Within r2SCAN, TaPd2 (Immm) is found to have a rigidity modulus of 77.9 GPa, an E-modulus of 210 GPa, a Poisson ratio of 0.34, a crystallographic density Dx of 14 g/cc, a hydrostatic bulk modulus of 223 GPa and an elastic anisotropy index Aᵁ of 1.7.

Within r2SCAN, orthorhombic HfFe2Si2 (Pbcm) is found to have a rigidity modulus of 104 GPa, an E-modulus of 259 GPa, a Poisson ratio of 0.25, a crystallographic density Dx of 8.75 g/cc, a hydrostatic bulk modulus of 171 GPa and an elastic anisotropy index Aᵁ of 0.44.

Within r2SCAN, trigonal Li3Nb6O11 (P-3m1) is found to have a rigidity modulus of 65.9 GPa, an E-modulus of 168 GPa, a Poisson ratio of 0.27, a crystallographic density Dx of 5.38 g/cc, a hydrostatic bulk modulus of 119 GPa and an elastic anisotropy index Aᵁ of 0.62.

tetragonal La2MgNi3As4 (P-4m2) was studied in r2SCAN, where its rigidity modulus equals 48.6 GPa, its E-modulus equals 126 GPa, its Poisson ratio equals 0.29, its crystallographic density Dx equals 7.11 g/cc, its hydrostatic bulk modulus equals 101 GPa and its elastic anisotropy index Aᵁ equals 0.17.

Within r2SCAN, tetragonal Mg3CuAu4 (P4/mmm) is found to have a rigidity modulus of 31.5 GPa, an E-modulus of 85.8 GPa, a Poisson ratio of 0.36, a crystallographic density Dx of 11.5 g/cc, a hydrostatic bulk modulus of 104 GPa and an elastic anisotropy index Aᵁ of 4.0.

Within r2SCAN+rVV10, monoclinic K3BS3 (P2_1/c) is found to have a rigidity modulus of 9.6 GPa, an E-modulus of 24.9 GPa, a Poisson ratio of 0.30, a crystallographic density Dx of 2.10 g/cc, a hydrostatic bulk modulus of 18.8 GPa and an elastic anisotropy index Aᵁ of 1.5.

orthorhombic Cr2MnAuN (Pmm2) was studied in r2SCAN, where its rigidity modulus equals 86.8 GPa, its E-modulus equals 217 GPa, its Poisson ratio equals 0.25, its crystallographic density Dx equals 9.45 g/cc, its hydrostatic bulk modulus equals 143 GPa and its elastic anisotropy index Aᵁ equals 0.07.

Within r2SCAN, triclinic PdAg4Au7 (P-1) is found to have a rigidity modulus of 30.5 GPa, an E-modulus of 85.2 GPa, a Poisson ratio of 0.40, a crystallographic density Dx of 15.4 g/cc, a hydrostatic bulk modulus of 138 GPa and an elastic anisotropy index Aᵁ of 0.95.

Within r2SCAN+rVV10, rhombohedral Y4Se2S (R-3m) is found to have a rigidity modulus of 42.9 GPa, an E-modulus of 108 GPa, a Poisson ratio of 0.26, a crystallographic density Dx of 5.24 g/cc, a hydrostatic bulk modulus of 75.2 GPa and an elastic anisotropy index Aᵁ of 1.1.

orthorhombic Y6Zn5Al (Cmmm) was studied in r2SCAN, where its rigidity modulus equals 39.9 GPa, its E-modulus equals 99.4 GPa, its Poisson ratio equals 0.25, its crystallographic density Dx equals 5.38 g/cc, its hydrostatic bulk modulus equals 65.3 GPa and its elastic anisotropy index Aᵁ equals 0.75.

orthorhombic YAsO (Imm2) was studied in r2SCAN, where its rigidity modulus equals 37.1 GPa, its E-modulus equals 98.6 GPa, its Poisson ratio equals 0.33, its crystallographic density Dx equals 5.40 g/cc, its hydrostatic bulk modulus equals 95.7 GPa and its elastic anisotropy index Aᵁ equals 3.9.

Within r2SCAN+rVV10, CaCoB (P4/nmm) is found to have a rigidity modulus of 44.2 GPa, an E-modulus of 108 GPa, a Poisson ratio of 0.22, a crystallographic density Dx of 3.59 g/cc, a hydrostatic bulk modulus of 55.6 GPa and an elastic anisotropy index Aᵁ of 3.1.

Within r2SCAN+rVV10, C2H5N4O3PZn (C2/c) is found to have a rigidity modulus of 8.2 GPa, an E-modulus of 21.9 GPa, a Poisson ratio of 0.34, a crystallographic density Dx of 2.26 g/cc, a hydrostatic bulk modulus of 15.9 GPa and an elastic anisotropy index Aᵁ of 16.

hexagonal ordered CaGa0.2Al0.8Si (P-6m2) was studied in r2SCAN, where its rigidity modulus equals 41.5 GPa, its E-modulus equals 101 GPa, its Poisson ratio equals 0.21, its crystallographic density Dx equals 2.60 g/cc, its hydrostatic bulk modulus equals 52.7 GPa and its elastic anisotropy index Aᵁ equals 0.51.

In the lab, Fe2SiO4 (Pnma) shows a Young's modulus of 141 GPa (296 K, from the bulk modulus and Poisson's ratio measured by Chung), a Poisson's ratio of 0.336 (300 K, isotropic, derived from measured elastic moduli) and a density of 4.3 g/cm³ (293 K). In the lab, Fe2SiO4 (ahrensite, Fd-3m) shows a bulk modulus of 203 GPa (adiabatic, ultrasonic interferometry). In the lab, Fe2SiO4 (fayalite (olivine), Pnma) shows a shear modulus of 51.2 GPa (single crystal, Brillouin spectroscopy). rhombohedral Fe2SiO4 (R-3) was studied in r2SCAN+U, where its rigidity modulus equals 65.8 GPa, its E-modulus equals 178 GPa, its Poisson ratio equals 0.35, its crystallographic density Dx equals 4.82 g/cc, its hydrostatic bulk modulus equals 200 GPa and its elastic anisotropy index Aᵁ equals 0.05.

monoclinic Mn2Pd5Au5 (C2/m) was studied in r2SCAN, where its rigidity modulus equals 49.1 GPa, its E-modulus equals 134 GPa, its Poisson ratio equals 0.36, its crystallographic density Dx equals 14.1 g/cc, its hydrostatic bulk modulus equals 159 GPa and its elastic anisotropy index Aᵁ equals 0.74.

Within r2SCAN, tetragonal Mg2Pd (I4/mcm) is found to have a rigidity modulus of 31.2 GPa, an E-modulus of 81.0 GPa, a Poisson ratio of 0.30, a crystallographic density Dx of 4.57 g/cc, a hydrostatic bulk modulus of 66.8 GPa and an elastic anisotropy index Aᵁ of 0.87.

trigonal UV2O6 (P-31m) was studied in r2SCAN+U, where its rigidity modulus equals 77.3 GPa, its E-modulus equals 207 GPa, its Poisson ratio equals 0.34, its crystallographic density Dx equals 7.04 g/cc, its hydrostatic bulk modulus equals 213 GPa and its elastic anisotropy index Aᵁ equals 0.35.

monoclinic La3Co2Si4 (C2/m) was studied in r2SCAN, where its rigidity modulus equals 56.0 GPa, its E-modulus equals 137 GPa, its Poisson ratio equals 0.22, its crystallographic density Dx equals 5.92 g/cc, its hydrostatic bulk modulus equals 82.0 GPa and its elastic anisotropy index Aᵁ equals 0.35.

triclinic MnC6H2O4N2·2H2O (P-1) was studied in r2SCAN+rVV10, where its rigidity modulus equals 14.5 GPa, its E-modulus equals 37.6 GPa, its Poisson ratio equals 0.30, its crystallographic density Dx equals 2.17 g/cc, its hydrostatic bulk modulus equals 18.6 GPa and its elastic anisotropy index Aᵁ equals 7.6.

NbFe6P4 (P-6m2) was studied in r2SCAN, where its rigidity modulus equals 101 GPa, its E-modulus equals 252 GPa, its Poisson ratio equals 0.24, its crystallographic density Dx equals 7.10 g/cc, its hydrostatic bulk modulus equals 163 GPa and its elastic anisotropy index Aᵁ equals 0.01.

orthorhombic ZnSnO3 (Pnma) was studied in r2SCAN, where its rigidity modulus equals 89.2 GPa, its E-modulus equals 232 GPa, its Poisson ratio equals 0.30, its crystallographic density Dx equals 7.01 g/cc, its hydrostatic bulk modulus equals 193 GPa and its elastic anisotropy index Aᵁ equals 0.08.

monoclinic Sr2Zn(BO3)2 (C2/m) was studied in r2SCAN, where its rigidity modulus equals 48.6 GPa, its E-modulus equals 127 GPa, its Poisson ratio equals 0.30, its crystallographic density Dx equals 4.73 g/cc, its hydrostatic bulk modulus equals 102 GPa and its elastic anisotropy index Aᵁ equals 1.7.

trigonal BiSnIrO6 (P-31c) was studied in r2SCAN, where its rigidity modulus equals 56.7 GPa, its E-modulus equals 149 GPa, its Poisson ratio equals 0.32, its crystallographic density Dx equals 8.51 g/cc, its hydrostatic bulk modulus equals 126 GPa and its elastic anisotropy index Aᵁ equals 0.87.